crystal; space group; system; theory; remark; result; measured
Ti6O; P-31c, #163; -; r2SCAN; -; "volumetric mass density 4.73 g/cc; energy relative to the most stable decomposition products -12 meV atom⁻¹; cohesion energy 5.31 eV per atom; total DOS at the Fermi energy 0.53 per eV per atom"; -
Pb4Hf3TiO12; Pc; -; r2SCAN; -; "shear modulus μ 58 GPa; Young modulus 146 GPa"; -
FeNbO4 (ferric niobate); P2_1/c, #14; -; r²SCAN+U; -; magnetic moment 0.00 Bohr magnetons per atom; -
FeNi2Pt; P4/mmm; -; r2SCAN; -; average volume per atom 12.2 Å^3/atom; -
Li4CaLaInTe2(001) surface; P4/nmm, #129; -; r2SCAN; -; WF 2.85 eV; -
Ba3Sb; C2/m, #12; -; r²SCAN+rVV10; -; "spin polarization of the current (negative for minority spin) 84 %; root-mean-square band velocity at EF 1.71 10⁵ m/s; lowest Drude plasma frequency in any crystal direction 0.55 eV; ρλ 182.7 10⁻¹⁶ Ω m²; ρ × λ (best axis) 129.8 10⁻¹⁶ Ω m²; ρ × λ (worst-case axis) 279.5 10⁻¹⁶ Ω m²"; -
Ge2As2S7; P21/c; -; HSE06; -; calculated energy band gap 3.15 eV; -
GeSiB6; Imma; -; HSE06; -; average volume per atom 10.3 Å^3/atom; -
ErPd5As(113) surface; P4/mmm, #123; -; r2SCAN; -; surface energy 1.42 J/m2; -
Sr2HfO4; P42/ncm; -; PBE0; -; PBE0 band gap 6.17 eV; -
BiCd2SbI4; P2/m, #10; -; r²SCAN+rVV10; -; "volumetric mass density 6.07 g/cc; energy relative to the most stable decomposition products 29 meV atom⁻¹; cohesion energy 2.23 eV per atom"; -
Bi4Ta6Nb12O13(001) surface; P4/mmm, #123; -; PBEsol; -; surface energy 0.46 J/m2; -
VSi2 (vanadium disilicide); Ccce, #68; (310)-oriented surface; r2SCAN; -; surface energy 2.18 J/m2; -
AgHg2AlTe4; I-42m; temperature: 600, bands: hse06, carriers: electrons, doping: 19; perturbation theory (r²SCAN); -; clamped-ion permittivity ε∞ used for AMSET transport calculations 10.5; -
Y3Ta3OsIr4PtSb6(100) surface; Pmm2, #25; -; r2SCAN; may be polar; surface energy 1.60 J/m2; -
CaTa2N4; C2/m, #12; -; r2SCAN; -; "volumetric mass density 8.03 g/cc; energy relative to the most stable decomposition products 45 meV atom⁻¹; cohesion energy 6.66 eV per atom"; -
BaNd2MnSeS4; I4/mcm; -; r2SCAN; -; formation energy per atom -2.10 eV per atom; -
MgScTe2; Pmma, #51; -; r2SCAN; -; average volume per atom 26.2 Å^3/atom; -
Hf2Ru4CdTe; I41/amd; -; PBEsol; -; formation energy per atom -0.34 eV per atom; -
2H-molybdenum(IV) selenide; P6_3/mmc, #194; -; HSE06, on the structure from r²SCAN+D4, of the electrons alone, at long wavelengths; -; "optical birefringence from the HSE06 hybrid functional 1.474; index of refraction calculated with HSE06 3.549"; size of the birefringence = 1.44 (layered, uniaxial, at 1550 nm, optically negative, spectroscopic ellipsometry), refractive index = 4.93 (2H, at 590 nm, Kramers-Kronig reflectivity)
β1-Cu3Al; Fm-3m, #225; -; isotropic Eliashberg theory in r²SCAN; -; Tc (isotropic Migdal–Eliashberg) 0.0 K; -
Sr4As2O; I4/mmm, #139; -; r²SCANh; without LO-TO splitting; ω_max(Γ) 360 cm^-1; -
Zn6ScHfN6; P-3m1, #164; -; r2SCAN; -; bulk modulus 165 GPa; -
ZrMo2O8; C2/m; -; rev-vdW-DF2; -; average volume per atom 15.9 Å^3/atom; ZrMo2O8 (C2/c): volume = 13.00 Å³/atom (diffraction)